DFT results

| compound | symmetry | system | theory | remark | result | lab value |
|---|---|---|---|---|---|---|
| Cu₂LiS₄V | P4̄2m | - | HLE16 | doubtful | average electronic part of the relative permittivity 4.274; static refractive index n(0) averaged over directions 2.067 | - |
| AuCu₃I₄ | P4̄3m | - | GGA-PBEsol | doubtful | average electronic part of the relative permittivity 7.772; static refractive index n(0) averaged over directions 2.788 | - |
| zinc metavanadate (ZnV₂O₆) | Amm2 | - | LDA+U | - | average electronic part of the relative permittivity 3.853; static refractive index n(0) averaged over directions 1.963 | - |
| chalcopyrite magnesium silicon diphosphide | I4̄2d | uniaxially strained by +2% along [110] | GGA-PBEsol | doubtful | average electronic part of the relative permittivity 8.963; static refractive index n(0) averaged over directions 2.994 | unstrained MgSiP2 (I-42d): electronic permittivity = 7.423 (single crystal, in the basal plane, ellipsometry) |
| AlBr₅Cs₂FNa | I4mm | - | GGA-PBEsol | - | average electronic part of the relative permittivity 3.237; static refractive index n(0) averaged over directions 1.799; birefringence (ne − no) -0.044 | - |
| BeCd₂MgTe₄ | P4̄2m | - | GGA-PBEsol | - | average electronic part of the relative permittivity 7.681; static refractive index n(0) averaged over directions 2.772; birefringence (ne − no) 0.021 | - |
| AuAgF6 | P312 | - | GGA-PBEsol | doubtful | average electronic part of the relative permittivity 12.71; static refractive index n(0) averaged over directions 3.564 | - |
| Cl₂I₂PbTl₂ | Cm | - | GGA-PBEsol | - | average electronic part of the relative permittivity 5.058; static refractive index n(0) averaged over directions 2.249 | - |
| OS₇Sc₄ | Cm | - | r²SCAN | - | average electronic part of the relative permittivity 7.753; static refractive index n(0) averaged over directions 2.784 | - |
| CaN₄SrTi₂ | P4mm | - | GGA-PBEsol | doubtful | average electronic part of the relative permittivity 8.922; static refractive index n(0) averaged over directions 2.987 | - |
| Br₂CsF₂Rb | I4mm | - | GAM | - | average electronic part of the relative permittivity 2.783; static refractive index n(0) averaged over directions 1.668; birefringence (ne − no) 0.399 | - |
| Ti4Pt4In2BiSb | I-4 | +4.5% uniaxial strain along [110], other dimensions held | r²SCAN | doubtful | average electronic part of the relative permittivity 21.38; static refractive index n(0) averaged over directions 4.624 | - |
| BiRbTe₂ | R3̄m | - | GGA-PBEsol | doubtful | average electronic part of the relative permittivity 11.59; average κL at 300 K 1.523 W/(m K); basal-plane (⊥ c) lattice thermal conductivity at T = 300 K 1.665 W/(m K); c-axis lattice thermal conductivity at 300 K 1.239 W/(m K); mean κ_lat of the monoisotopic crystal at T = 300 K 1.532 W/(m K); static refractive index n(0) averaged over directions 3.404 | - |
| Cs₃F₂H₄Na₃ | Amm2 | - | r²SCAN | - | average electronic part of the relative permittivity 2.646; static refractive index n(0) averaged over directions 1.627 | - |
| As₂BaMg₂P₂Sr₃ | Cm | - | r²SCAN | - | average electronic part of the relative permittivity 7.366; static refractive index n(0) averaged over directions 2.714 | - |
| ordered In₀.₅Ga₀.₅P | Cmmm | - | r2SCAN+D3(BJ)-ATM | - | average electronic part of the relative permittivity 8.918; static refractive index n(0) averaged over directions 2.986 | - |
| CdSSeZn | Pm | - | GGA-PBEsol | doubtful | average electronic part of the relative permittivity 6.881; static refractive index n(0) averaged over directions 2.623 | - |
| YSbO4 | I41/amd | - | SOGGA | - | average electronic part of the relative permittivity 3.989; static refractive index n(0) averaged over directions 1.997; birefringence (ne − no) 0.155 | - |
| InB3N4 | Cm | - | GGA-PBEsol | doubtful | average electronic part of the relative permittivity 6.921; static refractive index n(0) averaged over directions 2.631 | - |
| ordered Mg₀.₅Cd₀.₅O | R3m | under an applied pressure of 8 GPa | r2SCAN+D3(BJ) | doubtful | average electronic part of the relative permittivity 3.946; static refractive index n(0) averaged over directions 1.986 | - |
| BaFSe₂Y | P4/mmm | (001) plane strained biaxially by -2% | LDA | - | average electronic part of the relative permittivity 5.936; static refractive index n(0) averaged over directions 2.436; birefringence (ne − no) -0.412 | - |
| Cs₂S₂Se | Cmc2₁ | - | GGA-PBEsol | doubtful | average electronic part of the relative permittivity 4.820; static refractive index n(0) averaged over directions 2.195 | - |
| Ba₃MgO₄ | R3̄c | - | GGA-PBEsol | - | average electronic part of the relative permittivity 4.292; static refractive index n(0) averaged over directions 2.072; birefringence (ne − no) 0.071 | - |
| Na2Mg2AsSb | P4mm | - | GGA-PBEsol | doubtful | average electronic part of the relative permittivity 9.127; average κL at 300 K 1.556 W/(m K); basal-plane (⊥ c) lattice thermal conductivity at T = 300 K 1.812 W/(m K); c-axis lattice thermal conductivity at 300 K 1.046 W/(m K); mean κ_lat of the monoisotopic crystal at T = 300 K 1.581 W/(m K); static refractive index n(0) averaged over directions 3.021 | - |
| AgAlGeSe₄ | I4̄ | - | GGA-PBEsol | - | average electronic part of the relative permittivity 8.835; static refractive index n(0) averaged over directions 2.972 | - |
| LaLu3Se4F4 | Imm2 | - | GGA-PBEsol | - | average electronic part of the relative permittivity 5.314; static refractive index n(0) averaged over directions 2.305 | - |
| LaNOSr | R3m | - | r2SCAN+D3(BJ) | - | average electronic part of the relative permittivity 5.422; static refractive index n(0) averaged over directions 2.328 | - |
| Cs₄Li₂Na₂SeTe₃ | Fmm2 | - | GGA-PBEsol | - | average electronic part of the relative permittivity 4.551; static refractive index n(0) averaged over directions 2.133 | - |
| GeSi₅ | Imm2 | uniaxially strained by -1.5% along [010] | GGA-PBEsol | doubtful | average electronic part of the relative permittivity 13.85; average κL at 300 K 53.20 W/(m K); mean κ_lat of the monoisotopic crystal at T = 300 K 57.86 W/(m K); static refractive index n(0) averaged over directions 3.722 | - |
| Ga3InN4 | R3m | - | GGA-PBEsol | doubtful | average electronic part of the relative permittivity 7.171; static refractive index n(0) averaged over directions 2.678 | - |
| ordered MgP₀.₅As₁.₅ | Cmc2₁ | - | N12 | doubtful | average electronic part of the relative permittivity 11.74; static refractive index n(0) averaged over directions 3.427 | - |
| LiNiScSn | F4̄3m | - | GGA-PBEsol | doubtful | average electronic part of the relative permittivity 21.74; static refractive index n(0) averaged over directions 4.663 | - |